First-principles data

When a 2D sheet of SnSSe (bilayer, parallel stacking, Se over Sn) is calculated with PBEsol+D3 (remark: doubtful), the electron affinity (EA) is 5.79 eV.

We ran DFT-LDA on MnFePtNi [R3m] (remark: not the ground state) and found that its magnetic moment is 0.97 μB per atom.

When Al2LiNaS4 [P3m1] (SL with (m, n) = (3, 3)) is calculated with GGA-PBE, the calculated density is 2.003 g/cc, the mean nearest-neighbour (NN) spacing is 2.280 Å, the unit-cell parameter a is 3.840 Å, the c-axis lattice parameter is 41.31 Å, the average distance between Li and its 3 nearest neighbours is 2.329 Å and the average distance between Na and its 3 nearest neighbours is 2.578 Å.

We ran r²SCAN on Ni2Co2SiGe3 [P1] (SL with (m, n) = (2, 2)) and found that its E_form is -0.25 eV/atom.

When SnPbGe2P2As2 [Cm] (1 + 1 superlattice) is calculated with r²SCAN+SOC, the calculated band gap E_g is 0.00 eV.

We ran LDA (VWN) on TiNbSr2O6 [P4/mmm] and found that its electronic DOS in a window of about ±0.4 eV centered on the Fermi energy is 0.190 states/eV per atom.

We ran rev-vdW-DF2 on a 2D sheet of lead bromide (180°-twisted bilayer, Br-on-Pb stacking) and found that its electron affinity (EA) is 4.46 eV.

We ran GGA-PBE on Al2SbAs [Pmm2] (SL with (m, n) = (3, 3)) and found that its E_form is -0.30 eV/atom.

When InGaNAs [Pm] (1 + 1 superlattice) is calculated with MACE-MPA-0 (machine-learned potential), the incompressibility is 71 GPa.

When Ti2WMoSi4 [Pmm2] is calculated with r²SCAN, the calculated band gap E_g is 0.00 eV.

When TiZrN2 [P4/mmm] (SL with (m, n) = (3, 3)) is calculated with MACE-MPA-0 (machine-learned potential), the V/N is 11.1 A^3/atom.

When a sheet of SnSeTe is calculated with DFT-LDA, the electronic DOS in a window of about ±0.2 eV centered on the Fermi energy is 0.420 states/eV per atom.

We ran r²SCAN+D3(BJ) on a 2D sheet of Bi2Te2S (180°-twisted bilayer, Te-on-S stacking) and found that its interlayer binding energy E_b of the two sheets is 0.298 J m-2.

We ran DFT-LDA on a sheet of PbHgTe2 (two layers, parallel, Te over Te) and found that its calculated lowest direct bandgap is 0.343 eV.

When ceria (CeO2) [Fm-3m] is calculated with GGA-PBEsol, the V/N is 13.2 A^3/atom. In the lab, it shows a volume of 13.18 Å³/atom (298 K, diffraction).

We ran r²SCAN on HfMoV2O8 [C222] (1 + 1 superlattice) (remark: doubtful: it includes the strain energy of another functional's geometry) and found that its E_form is -2.74 eV/atom.